First-principles data

We ran evGW0@r2SCAN on Al3B3N3SbP2 (space group P31m, trigonal) and found that its calculated energy band gap is 1.67 eV.
We ran HSE06 on the (10-10) surface of Y2GaTe (space group R-3m) (9.3 Å film) and found that its calculated energy band gap is 0.00 eV.
We ran HSEsol on a 2D form of Sb4STe5 (space group Cm, monoclinic) (number of layers: 1) and found that its calculated energy band gap is 0.99 eV.
When a (100) slab of SrCuTaS4 (space group P21/m, monoclinic) (11.1 Å thick film) is calculated with HSE06, the calculated energy band gap is 0.50 eV.
When LaY3Lu2N6 (space group C2, monoclinic) is calculated with WC (remark: doubtful: the gap is so narrow that the bands may be crossed or inverted), the calculated energy band gap is 0.04 eV.
When CoNi2Ga6 (space group P-3m1) is calculated with r²SCAN, the calculated energy band gap is 0.00 eV.
When a (100) slab of Mg5Se4Te (space group I-4m2, tetragonal) (4.3 Å thick film) is calculated with HSE12s, the calculated energy band gap is 3.23 eV.
We ran HSE06 on a (10-10) slab of BaPd2Ga (space group P63/mmc, hexagonal) (11.4 Å thick film) and found that its calculated energy band gap is 0.00 eV.
When Cd2Hg8SeS3Te6 (space group Pm) is calculated with r²SCAN, the calculated energy band gap is 0.00 eV.
We ran LDA on a (100) slab of MgZn4Se5 (space group I-4, tetragonal) (4.5 Å thick film) and found that its calculated energy band gap is 1.98 eV.
We ran AM05 on a (001) slab of BaCu2Se2 (space group Pnma, orthorhombic) (21.3 Å thick film) and found that its calculated energy band gap is 0.92 eV. As measured, bulk BaCu2Se2 (Pnma) has a band gap of 1.8 eV (powder, 295 K, diffuse reflectance).
We ran PBEsol+DMFT on Y3Ru4Sb (space group C2/m, monoclinic) and found that its calculated energy band gap is 0.00 eV.